Computed values

Formula & Space group & Functional & Result & measured \\
\hline
trigonal BaNi2MnO6 & No. 149 & DFT-r2SCAN & theoretical bandgap energy 1.1 eV & - \\
cubic ScCo3C & No. 221 & r²SCAN, harmonic & lowest optical phonon frequency ω_opt(Γ) in r2SCAN (< 0 if imaginary) 161 cm⁻¹; ω_max(Γ) (r2SCAN, no LO-TO splitting) 614 cm⁻¹; lowest cell-doubling phonon frequency (r2SCAN, negative if imaginary) 115 cm⁻¹; frequency of the most unstable phonon mode from r2SCAN (negative, or 0 if all modes are stable) 0 cm⁻¹; ω_max (r2SCAN) 683 cm⁻¹; average phonon frequency (r2SCAN) 280 cm⁻¹ & - \\
orthorhombic K2AuP & No. 63 & DFT-HSE06 & volume per atom 29 A^3/atom & volume = 27.90 Å³/atom (diffraction) \\
hexagonal cesium hexachloroniobate(V) & No. 186 & DFT-PBE & theoretical bandgap energy 2.4 eV & - \\
Sr2RhH5 & P4/nmm & DFT-HSE06 & theoretical bandgap energy 1.3 eV & - \\
arsenopyrite-type RuSbS & - & DFT-PBE & G-modulus 88 GPa; modulus of elasticity 216 GPa & - \\
Ni3MnO5 & C2/m & r²SCAN+U & largest local moment 2.49 Bohr magnetons; net magnetization 0.00 T; min(E_non-FM) − E_FM -67 meV per magnetic atom & - \\
orthorhombic Ca2CO4 & No. 62 & DFT-HSE06 & magnetic moment per atom 0.0 μ_B/atom & - \\
monoclinic NaAgThS3 & No. 12 & r²SCAN+rVV10 & magnetic moment per atom 0.0 μ_B/atom & - \\
triclinic HgPt2I6 & No. 1 & DFT-r2SCAN & magnetic moment per atom 0.0 μ_B/atom & - \\
cubic CsReC2 & No. 227 & DFT-PBE & enthalpy of formation 0.4 eV per atom & - \\
NaLiFe2Cl6 & Pmn21 & DFT-HSE06 & theoretical smallest direct band-gap energy E_g,dir 3.79 eV & - \\